Calculated properties

When GeSiO4 (space group P2) is calculated with HSE03, the theoretical lowest direct bandgap is 5.820 eV.
We ran r2SCAN on monoclinic GeSi2 (space group C2/m, no. 12) and found that its theoretical lowest direct bandgap is 0.736 eV.
When zincblende BeSe (space group F-43m, no. 216) (+2% strain along [110], no Poisson relaxation) is calculated with HSE06@PBE, the theoretical lowest direct bandgap is 5.197 eV. Experimentally, unstrained BeSe (zincblende, F-43m) has a smallest direct gap of 5.5 eV (direct gap at zone centre).
When monoclinic VTa3O10 (space group Pm, no. 6) (+2% strain along [100], no Poisson relaxation) is calculated with r2SCAN, the theoretical lowest direct bandgap is 1.880 eV.
When trigonal ordered W0.5Mo0.5Se0.5Te1.5 (space group P3m1, no. 156) (-0.8% (0001) biaxial strain) is calculated with rev-vdW-DF2, the theoretical lowest direct bandgap is 0.779 eV.
When Ge3SiO8 (space group P2) (+1% biaxial strain in the (001) plane, other dimensions held) is calculated with r2SCAN, the theoretical lowest direct bandgap is 3.140 eV.
We ran GFN1-xTB (tight binding) on a sheet of WS2 (+1.6% uniaxial strain in its plane, at right angles to a shortest lattice vector) and found that its theoretical lowest direct bandgap is 2.054 eV.
We ran WC on rhombohedral ordered In0.5Al0.5As0.5Sb0.5 (space group R3m, no. 160) (remark: doubtful: the gap is so narrow that the bands may be crossed or inverted) and found that its theoretical lowest direct bandgap is 0.060 eV.
When tetragonal ZnO (space group P4/mmm, no. 123) (+2.4% (001) biaxial strain) is calculated with HSE06 (remark: doubtful: the step to a band edge, which was taken from another method's bands, may not hold here), the theoretical lowest direct bandgap is 3.168 eV. In the lab, unstrained ZnO (P63mc) shows a band gap of 3.2 eV (300 K).
When WMoO6 (space group P4cc) (-0.5% biaxial strain in the (001) plane) is calculated with PBE, the theoretical lowest direct bandgap is 0.796 eV.
We ran r2SCAN+D4 on Cd3Se2Te (space group P3m1) (+2.4% shear strain between [1-100] and [11-20]) and found that its theoretical lowest direct bandgap is 0.424 eV.
We ran HSE06@PBE on tetragonal ordered Ba0.5Ca0.5ZrO3 (space group I-42m, no. 121) and found that its theoretical lowest direct bandgap is 5.527 eV.
When hexagonal Ge2Sb2Te5 (space group P-3m1) (-0.8% biaxial strain in the (0001) plane) is calculated with HSE06@PBE, the theoretical lowest direct bandgap is 0.660 eV. When unstrained Ge2Sb2Te5 (hexagonal, P-3m1) is measured, the optical gap is 0.5 eV.
We ran GW (G0W0 from PBE) on YOI (space group P4/nmm) (on the lattice of BiOI) and found that its theoretical lowest direct bandgap is 5.065 eV.
When tetragonal SiS2 (space group I-42d, no. 122) is calculated with optB88-vdW, the theoretical lowest direct bandgap is 3.271 eV.
When trigonal GeTiO4 (space group P-3m1, no. 164) is calculated with HSE03, the theoretical lowest direct bandgap is 4.359 eV.
When monoclinic ZnPtSe2 (space group C2/m, no. 12) is calculated with GLLB-SC, the theoretical lowest direct bandgap is 1.427 eV.
When rhombohedral PbSnSeTe (space group R3m, no. 160) (under uniaxial strain of -2.4% in the [0001] direction) is calculated with rev-vdW-DF2 (remark: doubtful: the gap is so narrow that the bands may be crossed or inverted), the theoretical lowest direct bandgap is 0.128 eV.
We ran PBE on monoclinic GaAlPN (space group Pm, no. 6) and found that its theoretical lowest direct bandgap is 0.322 eV.
When tetragonal ordered Si0.5Ge0.5 (space group I-4m2, no. 119) is calculated with PBE, the theoretical lowest direct bandgap is 0.589 eV.
We ran HSE06@PBE on GaAlO3 (space group R3m) (-3% uniaxial strain along [1-100], other dimensions held) and found that its theoretical lowest direct bandgap is 3.840 eV. Experimentally, GaAlO3 (alloy, R-3c) has a band gap of 6.45 eV (film, XPS energy-loss onset).
When ilmenite-type ZnSiO3 (space group R-3, no. 148) (under uniaxial strain of +1.5% in the [1-100] direction) is calculated with PBE0, the theoretical lowest direct bandgap is 6.331 eV.
When pyrargyrite (Ag3SbS3) (space group R3c) (at 1.5 GPa) is calculated with PBE, the theoretical lowest direct bandgap is 1.291 eV.
When tetragonal TiPbO2S (space group P4mm, no. 99) (P = 10 GPa) is calculated with GW (G0W0 from PBE), the theoretical lowest direct bandgap is 2.392 eV.